Simulation summary

compound; space group; case; method; remark; highest Γ-point phonon frequency [cm⁻¹]; lab value
SnSi3Ge4; Amm2; -3% biaxial strain in the (001) plane; DFT (LDA); without LO-TO splitting; 417; -
Si₃N₄; Fd3̄m; in the Ge₃N₄ lattice; DFT-PBE; without LO-TO splitting; 706; unstrained Si3N4 (P63/m): highest zone-centre phonon = 1047 cm⁻¹ (Raman)
Si-XII; -; -; DFT (LDA); without LO-TO splitting; 488; Si (Fd-3m): highest zone-centre phonon = 520 cm⁻¹ (Raman scattering)
rutile (TiO₂); -; (001) biaxial strain, ε = -1%; PET-OMat-S (machine-learned potential); without LO-TO splitting; 787; unstrained TiO2 (rutile, P42/mnm): highest zone-centre phonon = 826 cm⁻¹ (Raman)
Hg₄SSeTe₂; P3m1; -; Stillinger-Weber (force field); without LO-TO splitting; 323; -
Rb₂CsScF₆; I4/m; -; DFT (LDA); without LO-TO splitting; 520; -
YFeTe₃; Pm3̄m; -; PET-OMat-S (machine-learned potential); without LO-TO splitting; 199; -
ordered AlP₀.₄As₀.₆; R3m; -; SevenNet-l3i5+D3(BJ) (machine-learned potential); without LO-TO splitting; 440; -
ordered Mg₀.₂₅Zn₀.₇₅O; P4̄m2; -; rigid-ion Morse (force field); without LO-TO splitting; 675; -
MgY₂NiAu; Cmmm; -; PET-OMat-S (machine-learned potential); without LO-TO splitting; 218; -
ordered Hf₀.₅Ti₀.₅O₂; P2₁/c; uniaxially strained by +1% along [100]; DFT-PBEsol; without LO-TO splitting; 790; -
In₃NAs₂; I4̄m2; -; DFT-r2SCAN; without LO-TO splitting; 391; -
wurtzite ZnTe; -; -; DFT-PBEsol; without LO-TO splitting; 184; ZnTe (F-43m): highest zone-centre phonon = 176.8 cm⁻¹ (inelastic neutron scattering at room temperature)
ordered LiCl₀.₅Br₀.₅; P3m1; -; DFT-PBEsol; without LO-TO splitting; 369; -
VNbN₂; P6₃/mmc; -; DFT-PBE; without LO-TO splitting; 620; -
ordered Ga₀.₅Al₀.₅As; P3m1; (0001) biaxial strain, ε = -2%; AM05; without LO-TO splitting; 367; -
B₂AlSb₃; Imm2; -; DFT-PBEsol; without LO-TO splitting; 567; -
CuPt-ordered In₀.₅Ga₀.₅As; -; -; DFT-PBE; without LO-TO splitting; 239; -
CuSnO₂; P4mm; -; r²SCAN+rVV10; without LO-TO splitting; 576; -
Cd3SSe2; P-3m1; -; DFT-PBE; without LO-TO splitting; 214; -
ordered AlSe₀.₅S₀.₅; -; sheet; DFT (LDA); without LO-TO splitting; 490; -
ZrMoS₄; P6̄m2; -; r²SCAN+rVV10; without LO-TO splitting; 431; -
Co₂Al₁₃Zn; Amm2; -; PET-OMat-S (machine-learned potential); "doubtful: it relaxed to a cell whose proportions differ from the given one's by over 8%; without LO-TO splitting"; 382; -
Li2PdH4; I4/mmm; -; DFT-PBE; without LO-TO splitting; 1883; -